First-principles data

Cr₂NiIr₂ [C2/m, #12] / r²SCAN / unscreened free-carrier plasma energy ħω_p 3.05 eV / smallest principal Drude plasma energy ħω_p 2.64 eV / plasmonic quality factor −ε_1/ε_2 at 633 nm 0.20 / solar-weighted absorptance of an optically thick sample 31 % / VLT (10 nm film) 10 % / energy width ΔE of the hyperbolic window 0.00 eV
KMg3(CO3)4 [R32] / r²SCAN / mean Bader basin volume V_Bader of K 16.4 Å3 / mean Bader basin volume V_Bader of Mg 4.8 Å3 / mean Bader basin volume V_Bader of C 2.9 Å3 / mean Bader basin volume V_Bader of O 14.3 Å3
Fe₆B₂P [Immm, #71] / r²SCAN / NN B–B separation 1.83 Å / Fe–B nearest-neighbor distance 2.09 Å / Fe–P nearest-neighbor distance 2.31 Å
Cs₂KTl₃Br₆ [C2/m, #12] / r2SCAN+rVV10 / average net Bader charge per Cs atom 0.82 e / average net Bader charge per K atom 0.84 e / average net Bader charge per Tl atom 0.66 e / average net Bader charge per Br atom -0.74 e
K₃PaTi₂Te₆ [C2/m, #12] / r2SCAN+rVV10 / absolute value of the spin moment μ_S at the Pa site (SOC included) 0.74 μB / absolute value of the spin moment μ_S at the Ti site (SOC included) 1.35 μB / total spin moment M_spin with spin–orbit coupling (SOC) 3.93 μB per formula unit
CaMnIn₄O₈ [R3m, #160] / r2SCAN+U / shear modulus of elasticity 41.5 GPa / modulus of elasticity in tension 113 GPa / ν 0.37 / mass per unit volume 5.90 g/cm3 / B 142 GPa / A_U 1.1
AcWO₄F [C2/m, #12] / r²SCAN / mean Bader basin volume V_Bader of Ac 21.6 Å3 / mean Bader basin volume V_Bader of W 12.0 Å3 / mean Bader basin volume V_Bader of O 19.0 Å3 / mean Bader basin volume V_Bader of F 18.6 Å3
BaYAu2Ge2 [P-3m1] / r²SCAN / mean atomic volume 24.3 A^3/atom
Au₄ZnIn [P2₁/m, #11] / r²SCAN / lightness in the CIE L*a*b* color space 88 / CIELAB a* 1 / colour coordinate b* 7 / chroma in the CIE L*a*b* colour space 7
gallium trifluoride (GaF₃) [Fd-3m, #227] / r²SCAN / heat of formation -2.88 eV atom⁻¹; vs experimental value: GaF3 (R-3c): formation enthalpy = -1160 kJ/mol (298 K, thermochemical tables)
Zr2Ni2Cu2GaAl [P-4m2] / r²SCAN / lightness in the CIE L*a*b* color space 71 / CIELAB a* 6 / colour coordinate b* -3 / chroma in the CIE L*a*b* colour space 7
Ra4Au [Pm-3m] / r²SCAN / heat of formation -0.32 eV atom⁻¹